When ZnSiF6 (space group R-3) (at 300 K) is calculated with r2SCAN, the a-axis phonon thermal conductivity κ$_{ph}$ is 4.4 W/(m K), the κ$_L$ along b is 4.4 W/(m K) and the lattice part of the thermal conductivity along c is 6.1 W/(m K).

We ran r2SCAN on ZnGa$_4$As$_4$S (space group R3m, rhombohedral) (for T = 600 K) and found that its a-axis phonon thermal conductivity κ$_{ph}$ is 9.9 W/(m K), its κ$_L$ along b is 9.9 W/(m K) and its lattice part of the thermal conductivity along c is 7.8 W/(m K).

We ran r²SCAN+rVV10 on In$_2$TeSe (space group P$\bar{6}$m2, hexagonal) (for T = 600 K) and found that its κ$_L$ is 2.3 W/(m K), its lattice thermal conductivity without isotope scattering is 2.3 W/(m K), its lattice thermal conductivity of a polycrystal with 100 nm grains is 1.6 W/(m K), its lattice contribution to the thermal diffusivity is 1.8 mm²/s, its isochoric heat capacity Cv is 1.27 MJ/(m³ K) and its anharmonic phonon line width in % of frequency (heat-capacity-weighted average) is 2.7.

We ran r²SCAN+rVV10 on 1T-PtS$_2$ (for T = 300 K) and found that its a-axis phonon thermal conductivity κ$_{ph}$ is 130 W/(m K), its κ$_L$ along b is 130 W/(m K) and its lattice part of the thermal conductivity along c is 5.9 W/(m K). Experiment gives PtS2 (P-3m1) a thermal conductivity of 85.6 W/(m K) (film, 4 nm, in the basal plane, 295 K, optothermal Raman).